Calculated properties

| compound | symmetry | case | experiment | method | remark | highest Γ-point phonon frequency [cm^-1] |
|---|---|---|---|---|---|---|
| wurtzite GaAs | P63mc | - | GaAs (P63mc): highest zone-centre phonon 267 cm⁻¹ (nanostructure, Raman scattering at room temperature) | PET-MAD-S 1.6 (machine-learned potential) | without LO-TO splitting | 261 |
| WReO₆ | No. 51 | - | - | MACE-MPA-0 (machine-learned potential) | without LO-TO splitting | 946 |
| ordered W₀.₅Mo₀.₅Se₂ | No. 187 | - | - | optB88-vdW | without LO-TO splitting | 337 |
| HfZr2SiO8 | P-4m2 | - | - | MACE-MPA-0 (machine-learned potential) | without LO-TO splitting | 704 |
| ordered Ga₀.₅Al₀.₅As | No. 156 | +2% biaxial (0001) strain at constant perpendicular cell length | - | AM05 | without LO-TO splitting | 340 |
| Al₂NP | No. 115 | under biaxial strain of +2.4% in the (110) plane | - | DFT-PBE | without LO-TO splitting | 490 |
| CsRbMg₂Br₆ | No. 187 | - | - | PET-MAD-S 1.6+D3(BJ) (machine-learned potential) | without LO-TO splitting | 341 |
| ScInGa₂O₆ | No. 146 | - | - | DFT-PBE | without LO-TO splitting | 620 |
| MnPtGa | F-43m | - | - | PET-OMat-S (machine-learned potential) | not the ground state; without LO-TO splitting | 188 |
| ordered Hf₀.₇₅Ti₀.₂₅Si | No. 65 | - | - | MACE-MPA-0 (machine-learned potential) | without LO-TO splitting | 349 |
| TaWO4 | Cmmm | - | - | PET-OMAD-S (machine-learned potential) | without LO-TO splitting | 721 |
| NaAg₃Cl₄ | No. 215 | - | - | PET-OMat-S (machine-learned potential) | without LO-TO splitting | 192 |